GW (G₀W₀@PBE) predicts that Al5ScN6 [P3m1, No. 156] has a calculated band gap of 4.5 eV.
HSE06@PBE predicts that Sn2GeSiO8 [I-4] (+0.8% biaxial strain in the (110) plane) has a calculated band gap of 3.3 eV.
RPBE predicts that TaLaO4 [P-4m2, No. 115] has an energy of formation of -2.7 eV/atom.
PBE gives spinel Cr2ZnS4 [Fd-3m, No. 227] (-0.5% uniaxial deformation along [001]) a lowest optical phonon at the zone centre (negative if imaginary) of 122.7 cm⁻¹.
PBEsol predicts that Sc2YLaO6 [P-3m1, No. 164] has an energy of formation of -3.6 eV/atom.
HSE06 predicts that cubic perovskite AlLaO3 (+3% uniaxial deformation along [110]) has a calculated band gap of 4.5 eV. As measured, unstrained AlLaO3 (R-3c) has a band gap of 5.6 eV (single crystal, optical measurement).
LDA predicts that PbAs2CSe5 [P3m1, No. 156] (remark: doubtful: it includes the strain energy of another functional's geometry) has an energy of formation of 0.4 eV/atom.
PBE predicts that GaIn2NSb2 [Imm2, No. 44] has a density of 6.217 g/cm³, a mean distance to the nearest neighbour of 2.322 Å, a lattice constant a of 3.352 Å, a lattice constant b of 14.37 Å, a lattice constant c of 6.178 Å and a mean distance from the N site to its 4 nearest neighbours of 2.118 Å.
r²SCAN predicts that IrTi3Si4 [Pm, No. 6] has a volume of 14 Å³/atom.
rigid-ion Morse (force field) gives TiBaO3 [C222_1, No. 20] (+0.8% equibiaxial strain in (001)) (remark: doubtful) an energy relative to the unstrained cell of 1.650 meV/atom and a mean in-plane stress, positive in tension of 2.448 GPa.
PBE+U gives FeGd2SbO7 [Imma, No. 74] an energy of formation of -2.8 eV/atom.
r²SCAN gives RhLaAs [I4_1md, No. 109] a density of states within about 0.2 eV of the Fermi level of 0.506 states/eV per atom.
PBEsol gives ZnScInO4 [R3m, No. 160] (biaxially strained by +1.6% in the (11-20) plane, cell otherwise fixed) a mean electron mass of 0.25 m_e.
PBEsol gives ordered Sb2S1.5Te1.5 [Immm, No. 71] a density of states within about 0.2 eV of the Fermi level of 0.603 states/eV per atom.
LDA predicts that rocksalt GeTe has a volume of 25 Å³/atom. In experiments on it, the volume is 26.81 Å³/atom (diffraction).
PBEsol predicts that zincblende AlN (remark: doubtful) has a hole mass (harmonic mean over directions) of 0.655 m_e.